Simulation summary

ZnMnF6 (R-3) was studied in r2SCAN+U, where its volume equals 11.7 Å³ per atom. CaGe(BO₃)₂ (R3̄) was studied in DFT-r2SCAN, where its volume equals 10.0 Å³ per atom. Fe₄₇NiGe₁₆ (I4/mmm) was studied in DFT-r2SCAN, where its volume equals 12.3 Å³ per atom. CaPr₂Te₄ (P2/m) was studied in r2SCAN+rVV10, where its volume equals 36.7 Å³ per atom. Cu₈Nb₈O₂₃ (Pm) (NSP calculation) was studied in DFT-r2SCAN, where its volume equals 14.1 Å³ per atom. Measurements on GeS2 (I-42d) find a volume of 22.88 Å³/atom (diffraction). Within r2SCAN+rVV10, GeS₂-II is found to have a volume of 23.3 Å³ per atom. Within r2SCAN+rVV10, Rb₂BaCl₆ (P1̄) is found to have a volume of 31.0 Å³ per atom. HfGe (Pnma) (NSP calculation) was studied in DFT-r2SCAN, where its volume equals 18.1 Å³ per atom. Y₄PtTe (P2₁/m) was studied in DFT-r2SCAN, where its volume equals 28.1 Å³ per atom. Within DFT-r2SCAN, Hf₆CoGa₂ (P6̄2m) is found to have a volume of 19.1 Å³ per atom. Within r2SCAN+rVV10, NiPTe₃ (C2/m) is found to have a volume of 26.5 Å³ per atom. ZrSn₂ (P6₂22) was studied in DFT-r2SCAN, where its volume equals 22.8 Å³ per atom. In the lab, LiMoO2(AsO4) (Pna21) shows a volume of 11.39 Å³/atom (diffraction). LiMoO2(AsO4) (Pna21) was studied in DFT-r2SCAN, where its volume equals 11.4 Å³ per atom. In the lab, Mg2SiO4 (Pnma) shows a volume of 10.34 Å³/atom (296 K, diffraction). Within DFT-HSE06, α-Mg₂SiO₄ is found to have a volume of 10.3 Å³ per atom. V₉Fe₃Ga₄ (P4̄3m) was studied in DFT-r2SCAN, where its volume equals 13.2 Å³ per atom. As measured, CuAlSe2 (I-42d) has a volume of 21.54 Å³/atom (diffraction). chalcopyrite CuAlSe₂ was studied in DFT-r2SCAN, where its volume equals 21.6 Å³ per atom. Within DFT-r2SCAN, Pd5Au5In2 (C2/m) is found to have a volume of 16.7 Å³ per atom. Within r2SCAN+rVV10, Tl2MnCl4 (I4/mmm) is found to have a volume of 27.4 Å³ per atom. Within DFT-r2SCAN, W3B2 (P4/mbm) is found to have a volume of 11.5 Å³ per atom. half-Heusler NbCoSb (F-43m) was studied in r2SCAN+rVV10, where its volume equals 17.4 Å³ per atom. Within HSEsol, CaB₂C₆ (Fmm2) is found to have a volume of 11.2 Å³ per atom. Within r2SCAN+U, Mg₁₁Mn₂O₁₃ (P1̄) is found to have a volume of 9.6 Å³ per atom. GaZr₇N₈ (Fm3̄m) was studied in DFT-r2SCAN, where its volume equals 11.8 Å³ per atom. Ti15MnSi16 (Cm) was studied in DFT-r2SCAN, where its volume equals 14.7 Å³ per atom.